Within DFT (PBEsol), ordered Cd0.375Hg0.625Te (space group R3m) is found to have a volume of 34 Å³ per atom.
Within DFT-LDA, CS2 (space group P63/mmc) (at a pressure of 1.5 GPa) is found to have a volume of 13 Å³ per atom.
Within DFT (PBEsol), Li4ZrS4 (space group I-42m) is found to have a volume of 21 Å³ per atom.
Within DFT (PBEsol), MgZr2ScRu2 (space group I4mm) is found to have a volume of 18 Å³ per atom.
8H-ZnS (space group P63mc) (+1.2% biaxial strain in the (11-20) plane) was studied in HSE06 hybrid DFT, where its volume equals 20 Å³ per atom. Experimentally, unstrained ZnS (8-layer polytype, P63mc) has a volume of 19.71 Å³/atom (diffraction).
Within DFT (PBEsol), Mn6Si3Ge (space group R3m) (at 6 GPa) is found to have a volume of 12 Å³ per atom.
Within DFT (PBEsol), ordered Rb0.5Cs0.5O3 (space group Cmmm) is found to have a volume of 19 Å³ per atom.
Within MS-B86bl, CaFeSb2 (space group P4/nmm) (at a pressure of 3 GPa) is found to have a volume of 23 Å³ per atom.
Within PET-OMAD-S (machine-learned potential), Nb8Au (space group I4/mmm) ((001) plane strained biaxially by -2%) is found to have a volume of 17 Å³ per atom.
Within MACE-MPA-0 (machine-learned potential), Au3Cu (space group P63/mmc) is found to have a volume of 17 Å³ per atom. When Au3Cu (Pm-3m) is measured, the volume is 17.07 Å³/atom (diffraction).
Lu2Hf2O7 (space group C2/m) was studied in DFT (PBEsol), where its volume equals 15 Å³ per atom.
Within PET-OMAD-S (machine-learned potential), Cs2LiBiI6 (space group Fm-3m) is found to have a volume of 42 Å³ per atom.
Within r2SCAN+D3(BJ), Zr5S2Se4Te4 (space group P3m1) is found to have a volume of 27 Å³ per atom.
Within r2SCAN meta-GGA, FeHf2Si2 (space group Immm) is found to have a volume of 15 Å³ per atom.
ScSi2 (space group P6/mmm) was studied in r2SCAN meta-GGA, where its volume equals 17 Å³ per atom. In the lab, it shows a volume of 15.02 Å³/atom (diffraction).
Within HSE06 hybrid DFT, ZrCu4Zn (space group F-43m) is found to have a volume of 14 Å³ per atom.
CuInSn (space group P4mm) (at a pressure of 4 GPa) was studied in PET-OMAD-S (machine-learned potential), where its volume equals 19 Å³ per atom.
Within MS-B86bl, Na3Ga (space group P4/mmm) is found to have a volume of 30 Å³ per atom.
Within DFT (PBEsol), LuFeZn4 (space group F-43m) is found to have a volume of 15 Å³ per atom.
ZnMn2CrO6 (space group R3) ((0001) plane strained biaxially by +0.75%) was studied in r2SCAN meta-GGA, where its volume equals 10 Å³ per atom.
LaPtSbO6 (space group P312) ((10-10) plane strained biaxially by -1.6%) was studied in SevenNet-l3i5 (machine-learned potential), where its volume equals 14 Å³ per atom.
Cd2Hg3ZnS6 (space group Cm) was studied in Stillinger-Weber (force field), where its volume equals 24 Å³ per atom.
La9Rh2Sn3 (space group P-3m1) was studied in r2SCAN meta-GGA, where its volume equals 32 Å³ per atom.
Ga5Al2As5Sb2 (space group R3m) was studied in r2SCAN meta-GGA, where its volume equals 25 Å³ per atom.